Simulation summary

MACE-MPA-0 (machine-learned potential) run on tetragonal BaGaAl(100) slab [P4/nmm], 4.4-Å-thick slab finished: surface energy = 0.54 J/m²
WC run on orthorhombic Nb6AlGaC2 [Amm2] finished: density of states within about 0.4 eV of the Fermi level = 0.460 states/eV per atom
SCAN+rVV10 run on monoclinic Pb2HgS3 [C2/m] finished: calculated band gap = 0.57 eV
WC run on PbCd3Se2S2 [Pmm2] finished: mean electron effective mass = 0.22 electron masses
PET-OMat-S (machine-learned potential) run on Hf2Co2Au [P4/mbm], (100) surface, 3.5 Å film finished: surface energy = 1.78 J/m²
MS0 run on Hf5TaRu6 [Immm], neutral Hf vacancy (site 3 of 3), 24-atom cell, from the pure elements (remark: doubtful: it includes the strain energy of another functional's geometry) finished: formation energy = 3.61 eV
HSE run on Fr2MgS2 [Ibam], Te substituting for S, 1 in 12 finished: lattice constant a = 7.672 Å, lattice constant b = 14.29 Å, lattice constant c = 6.646 Å, mean distance from the doped site to its 2 nearest neighbours = 2.834 Å, change in volume per atom = 2.825 %
HSE run on tetragonal Mg2Pd [I41/amd] finished: density of states within about 0.4 eV of the Fermi level = 0.335 states/eV per atom
GGA-PBEsol run on monoclinic Fe2Ni5 [C2/c] finished: density of states within about 0.4 eV of the Fermi level = 1.057 states/eV per atom, spin polarisation near the Fermi level = -56.71 %, shear modulus (Hill average) = 92.25 GPa, Young's modulus (Hill average) = 242.6 GPa, largest spin moment on one atom = 2.654 μB, Poisson's ratio (Hill average) = 0.315
SevenNet-l3i5 (machine-learned potential) run on BaSr3O8 [Fmmm] finished: formation energy = -1.87 eV per atom
r²SCAN run on In4TaNb3O16 [C2] finished: formation energy = -2.54 eV per atom
GGA-PBEsol run on tetragonal Nb3Au [P4/mmm], Cd(Au), site fraction 1/8 finished: density of states within about 0.4 eV of the Fermi level = 0.882 states/eV per atom
HSE run on orthorhombic Ta5NbMo6(001) slab [Immm], 20.3-Å-thick slab finished: calculated band gap = 0.00 eV
OFR2 run on pyrochlore Eu2Hf2O7 finished: density of states within about 0.4 eV of the Fermi level = 0.484 states/eV per atom, spin polarisation near the Fermi level = 99.35 %, largest spin moment on one atom = 5.841 μB
r2SCAN+SOC run on trigonal TaMoSi2C4 [P3m1], Sc(Mo), site fraction 1/4 finished: density of states within about 0.4 eV of the Fermi level = 0.332 states/eV per atom
HSE run on cubic MgIrAgIn(110) slab [F-43m], 6.8-Å-thick slab finished: work function = 4.32 eV
PET-MAD-S 1.6 (machine-learned potential) run on tetragonal Pt4GeSi [P4/mmm], Pt(Ge)×, relative to the pure elements, supercell of 24 atoms finished: formation energy = 2.45 eV
GGA-PBEsol run on MnAl [Pm-3m] finished: density of states within about 0.4 eV of the Fermi level = 0.977 states/eV per atom, spin polarisation near the Fermi level = -76.58 %, largest spin moment on one atom = 1.832 μB [experimental value: MnAl (τ, P4/mmm): ordered moment = 1.94 μB (for Mn)]
r2SCAN+SOC run on hexagonal Ba3RuN3(0001) slab [P63/m], 10.9-Å-thick slab (remark: doubtful: it includes the strain energy of another functional's geometry) finished: surface energy = 0.54 J/m²
GGA-PBEsol run on Ti2GaN MAX phase, Fe(Ga), site fraction 1/8 finished: lattice constant a = 2.971 Å, lattice constant c = 13.16 Å, mean distance from the doped site to its 12 nearest neighbours = 2.846 Å, change in volume per atom = -0.672 %
sX-LDA run on trigonal ZnIn2Se4 [P3m1] finished: calculated band gap = 0.53 eV [experimental value: ZnIn2Se4 (I-4): band gap = 1.82 eV]
r²SCAN run on trigonal Sn3PtS6Se2 [P3m1], Sb(Se) (next to 3 Pt), site fraction 1/6 finished: calculated gap between filled and empty levels = 0.000 eV
HISS run on monoclinic BaSrPdAg [C2] finished: calculated band gap = 0.00 eV
HISS run on cubic TiRhCoZn(110) slab [F-43m], 4.2-Å-thick slab (remark: doubtful: it includes the strain energy of another functional's geometry) finished: surface energy = 2.43 J/m²
r²SCAN run on trigonal Y3PdAuAgIn3 [P3], In(Y)×, supercell of 27 atoms finished: mean outward shift of the defect site's first shell of neighbours = -0.016 Å, largest shift of a host atom = 0.122 Å
DFT-LDA run on corundum-type Ti2O3 finished: density of states within about 0.4 eV of the Fermi level = 0.582 states/eV per atom
PET-MAD-S 1.6 (machine-learned potential) run on tetragonal Mg5Y [P4/mmm] finished: formation energy = -0.05 eV per atom
r²SCAN run on orthorhombic Sc6FeZn5(001) slab [Immm], 6.9-Å-thick slab finished: work function = 3.84 eV
GGA-PBEsol run on TiNbFe4 [P-3m1], (10-10) surface, 12.1 Å film (remark: doubtful) finished: surface energy = 3.06 J/m²
HSE run on Rh6CoPt2, (100)-oriented film, thickness ≈ 11 Å, indices referred to the ordered cell, Ru substituted for the outermost Rh finished: calculated band gap = 0.00 eV
r²SCAN run on delafossite ScCuO2 [R-3m], As(Cu), site fraction 1/7 finished: net spin moment of the cell = 2 μB
r²SCAN run on tetragonal Mg4La5Ag [P4/mmm], Li(Ag), site fraction 1/4 finished: density of states within about 0.4 eV of the Fermi level = 1.004 states/eV per atom